Simulation summary

- Nb2AuC (R-3m, No. 166): HSE06 calculated E_gap 0.00 eV
- PdCu (R-3m): PBEsol mean atomic volume 13.0 Å³ per atom; vs experimental value: PdCu (Pm-3m): volume = 13.34 Å³/atom (diffraction)
- Sc6Bi2SbS3 (C2/m, No. 12): r2SCAN+SOC average DOS within approximately ±0.4 eV of the Fermi level 0.488 states/eV per atom, Sc2BiS–Sc2SbS mixing energy (R-3m endmembers as reference) 1.099 meV/atom
- Nb5Fe (Cmmm, No. 65): r2SCAN wavenumber of the lowest-lying optical phonon at the Brillouin zone centre (negative if imaginary) 150.9 1/cm
- InAl2P2As (P3m1), +3% biaxial strain in the (10-10) plane: r2SCAN (remark: without LO-TO splitting) highest phonon wavenumber at q = 0 (without LO–TO splitting) 402 1/cm
- Sr2Pd3Ge (R-3m): HSE06 incompressibility 78 GPa
- calcium peroxide (CaO2) (Pna2_1, No. 33), under biaxial strain of -3% in the (001) plane: r2SCAN strain energy 11.61 meV/atom, average in-plane stress (tensile positive) -5.017 GPa
- TiHf2Ga (P4/mmm), on the lattice of TiNb2Ga: r2SCAN-L average DOS within approximately ±0.2 eV of the Fermi level 1.062 states/eV per atom
- Rb2TlI3 (Immm, No. 71), under biaxial strain of -0.75% in the (001) plane: r2SCAN strain energy 0.359 meV/atom, average in-plane stress (tensile positive) -0.163 GPa
- SrPd2SiP (I4mm, No. 107): LDA (VWN) average DOS within approximately ±0.2 eV of the Fermi level 0.455 states/eV per atom
- La2NiSi3 (Pmm2, No. 25), with the lattice vectors of Sr2NiSi3: r2SCAN total EPC strength λ 0.542, electron mean free path at room temperature 3.362 nm
- NiSi (P4/nmm): HSE06 average DOS within approximately ±0.2 eV of the Fermi level 0.212 states/eV per atom, mean carrier speed at the Fermi energy 7.487 10⁵ m/s
- Zr3Te (P4/mmm, No. 123): MACE-MPA-0 (machine-learned potential) E_form 0.14 eV per atom
- alpha-TiPt, [001] axis strained uniaxially by +4.5%: HSE12s+SOC (remark: without LO-TO splitting) highest phonon wavenumber at q = 0 (without LO–TO splitting) 272 1/cm
- Al3As2Sb (Cmc21): PET-OMAD-S (machine-learned potential) wavenumber of the lowest-lying optical phonon at the Brillouin zone centre (negative if imaginary) 44.74 1/cm, mean phonon thermal conductivity κ_ph at a temperature of 300 K 24.16 W m⁻¹ K⁻¹, average lattice thermal conductivity of the isotopically pure crystal at room temperature 24.39 W m⁻¹ K⁻¹
- BaCu4As2 (Cmmm, No. 65): HSE12s+SOC calculated E_gap 0.00 eV